formula & symmetry & system & observed & method & remark & result \\
\hline
cubic MgAg2In & #225 & - & - & LDA (VWN) & - & calculated band gap 0.00 eV \\
monoclinic Na2AcYS4 & #10 & - & - & MS-PBEl & doubtful & me* 0.62 m₀ \\
triclinic Ta3NbAs4P4 & #1 & - & - & DFT (r2SCAN) & - & volume per atom 17.1 A^3/atom \\
Al2BP3 & P3m1 & -0.5% biaxial strain in the (0001) plane & - & vdW-DF-cx & - & calculated minimum vertical band gap 1.284 eV \\
BaLaCu2Ge2 & P4mm & - & - & DFT (r2SCAN) & - & ρλ product along [001] 310.5 10⁻¹⁶ Ω m² \\
monoclinic SnSi5P6 & #8 & - & - & rVV10 & - & Hill-averaged shear modulus GH 26.86 GPa; VRH-averaged elastic modulus E 66.05 GPa; maximum zone-centre phonon frequency ω_max of the modelled cell 508.3 cm⁻¹; energy relative to the composition-weighted average of SnP and SiP in their R3m forms 25.16 meV atom⁻¹; polycrystalline Poisson's ratio ν (Hill average) 0.229 \\
trigonal SnVAsO6 & #149 & - & - & MACE-MPA-0 (machine-learned potential) & not the ground state & lowest zone-center optical phonon frequency (negative if imaginary) 160.5 cm⁻¹ \\
Ag2ScInS4 & I-4 & - & - & WC & doubtful: it includes the strain energy of another functional's geometry & energy relative to the composition-weighted average of AgInS2 and AgScS2 in their I-42d forms 7.460 meV atom⁻¹ \\
rhombohedral CdZn4Se5 & #160 & biaxial ε∥ = -1.5%, (0001) plane & - & PET-MAD-S 1.6 (machine-learned potential) & without LO-TO splitting & ω_max(Γ) 243 cm⁻¹ \\
Ruddlesden-Popper strontium orthotitanate & - & - & highest zone-centre phonon = 578 cm⁻¹ (powder, Raman) & DFT (PBEsol) & without LO-TO splitting & ω_max(Γ) 558 cm⁻¹ \\
orthorhombic Cu2CdVS2Se2 & #42 & - & - & DFT-LDA & - & mean density of states in a window of roughly ±0.2 eV centred on EF 0.388 states/eV per atom; electron spin polarization in an energy window around EF 95.70 %; maximum local spin moment 1.036 Bohr magnetons \\
tetragonal MgHg4Se4Te & #119 & - & - & MACE-MPA-0 (machine-learned potential) & - & Hill-averaged shear modulus GH 14.25 GPa; VRH-averaged elastic modulus E 38.04 GPa; second-order elastic constant C11 63.13 GPa; second-order elastic constant C12 21.15 GPa; second-order elastic constant C13 33.20 GPa; second-order elastic constant C33 45.66 GPa \\
hexagonal In2AlAs3 & #186 & - & - & r²SCAN+D3(BJ)-ATM & - & volume per atom 26.2 A^3/atom \\
TiSiC2 & R3m & +2% biaxial strain in the (0001) plane, other dimensions held & - & SCAN+rVV10 & - & E_strained − E_unstrained 13.02 meV atom⁻¹; half-trace of the in-plane stress tensor (compression negative) 8.659 GPa \\
tetragonal PdNiCuIn & #119 & - & - & MACE-MPA-0 (machine-learned potential) & - & second-order elastic constant C44 72.35 GPa; polycrystalline Poisson's ratio ν (Hill average) 0.358; aggregate compressional wave velocity VP 4.407 km s⁻¹; polycrystalline transverse sound velocity 2.071 km s⁻¹; θD^el 283.6 K \\
tetragonal Ta4RhAu3 & #139 & - & - & DFT (r2SCAN) & - & volume per atom 16.7 A^3/atom \\